First-principles data

formula; space group; case; method; remark; V/N [Å³ per atom]; experiment
monoclinic MoZrO5; Pm; +2% biaxial strain parallel to (010); MACE-MPA-0 (machine-learned potential); -; 15; -
Ta4C5; I4/m; +1% biaxial strain in the (001) plane; SevenNet-l3i5 (machine-learned potential); -; 12; -
tetragonal CoNi2GeAl2; P4mm; under uniaxial strain of +2.4% in the [110] direction; PET-OMat-S (machine-learned potential); -; 12; -
orthorhombic ordered Sn0.25Ge0.75O2; Immm; -; GGA-PBEsol; -; 10; -
ScGaNb2O8; C222; -; r²SCAN; -; 13; -
cubic potassium hexabromorhenate; -; +1.2% biaxial strain parallel to (001); CHGNet 0.3.0 (machine-learned potential); not the ground state; 33; unstrained K2ReBr6 (Fm-3m): volume 31.65 Å³/atom (diffraction)
tetragonal ordered Cs3Cd0.5Zn0.5Cl5; I-42m; -; PET-OMat-S (machine-learned potential); -; 38; -
orthorhombic VPb3N3; Cmcm; -; GGA-PBEsol; -; 18; -
hexagonal VYTe4; P-6m2; under an applied pressure of 1.5 GPa; GGA-PBE; -; 29; -
EuPd4C4; P42/nmc; -; PBE+U; -; 13; -
GeSi3O8; Pmmm; -1% uniaxial strain along [001]; rigid-ion Morse (force field); -; 9; -
Si4C3Ge; Amm2; -; GGA-PBEsol; -; 13; -
trigonal Ga2CO; P3m1; under an applied pressure of 5 GPa; GGA-PBE; -; 12; -
Ge3Si; P3m1; -; GFN1-xTB (tight binding); -; 24; -
PdNiIn3; P3m1; -; GGA-PBEsol; -; 19; -
Hf2Ti2CN3; R-3m; +3% uniaxial strain along [0001]; SevenNet-l3i5 (machine-learned potential); -; 11; -